| Formula | Space group | System | Theory | Remark | V/N [Å³/atom] | experiment |
|---|---|---|---|---|---|---|
| ordered Cs0.5Rb0.5I4 | Pc | +1% (001) biaxial strain | PET-MAD-S 1.6 (machine-learned potential) | - | 48 | - |
| cubic perovskite potassium manganese trifluoride | Pm-3m | - | MACE-MPA-0 (machine-learned potential) | - | 16 | volume 14.68 Å³/atom (240 K, diffraction) |
| ordered Sn0.75Si0.25 | P3m1 | - | PET-OMat-S (machine-learned potential) | - | 32 | - |
| ordered CuS0.5Se0.5 | P-6m2 | - | PBE+U | - | 16 | - |
| cubic LaAlO3 | Pm-3m | - | DFT (PBEsol) | - | 11 | volume 11.08 Å³/atom (diffraction) |
| Ni3Cu3Sn2 | Pm | uniaxial [001] strain of +1.5% | MACE-MPA-0 (machine-learned potential) | - | 14 | - |
| Sr2MnAlO6 | P4/mmm | - | DFT (PBEsol) | - | 11 | - |
| C15 TaV2 | - | +1.2% (001) biaxial strain | DFT (PBE) | - | 15 | unstrained TaV2 (Fd-3m): volume 15.29 Å³/atom (diffraction) |
| ordered Hf0.75Zr0.25S1.25Se0.75 | Cm | +0.5% (100) biaxial strain | PET-OMat-S+D3(BJ) (machine-learned potential) | - | 23 | - |
| cubic perovskite barium titanium oxide | - | uniaxial [110] strain of +1.5% | WC | - | 13 | unstrained BaTiO3 (Pm-3m): volume 12.86 Å³/atom (diffraction) |
| galena (lead sulphide) | Fm-3m | - | DFT (PBEsol) | - | 26 | volume 25.98 Å³/atom (200 K, diffraction) |
| Pd2In3 | C2/m | at 0.5 gigapascals | vdW-DF-C09 | - | 19 | - |
| In6P5As | C222 | -2.4% (001) biaxial strain | DFT (r2SCAN) | - | 26 | - |
| HfW2N3 | P2/m | - | DFT (PBE) | doubtful: it relaxed to a cell whose proportions differ from the given one's by over 8% | 11 | - |
| Ge2BiSbSe5 | R3m | - | optB88-vdW | - | 28 | - |
| ordered RbBr0.75Cl0.25 | Im-3m | - | MACE-MPA-0 (machine-learned potential) | - | 36 | - |
| ordered Ga0.5Al0.5N | P3m1 | ordered, space group P3m1, 12% unlike pairs | PET-MAD-S 1.6 (machine-learned potential) | - | 11 | - |
| Cr5P4I4 | P3m1 | +2% (0001) biaxial strain | SevenNet-l3i5 (machine-learned potential) | - | 25 | - |
| CdCl2-type nickel dichloride | - | -1% (0001) biaxial strain | DFT-LDA | - | 18 | unstrained NiCl2 (R-3m): volume 20.31 Å³/atom (diffraction) |
| yttrium orthoaluminate | Imma | - | DFT (PBEsol) | - | 10 | YAlO3 (P63/mmc): volume 12.34 Å³/atom (diffraction) |
| RbGeBr2I | P4/mmm | at 8 gigapascals | DFT (PBE) | - | 29 | - |
| ordered W0.5Mo0.5O2 | P-6m2 | uniaxial [1-100] strain of -0.5% | DFT-LDA | - | 11 | - |
| hafnium ditelluride | P-3m1 | - | rev-vdW-DF2 | - | 31 | - |
| zinc(II) sulfide | P6_3/mmc | - | DFT (r2SCAN) | - | 16 | ZnS (16-layer polytype, P63mc): volume 19.78 Å³/atom (diffraction) |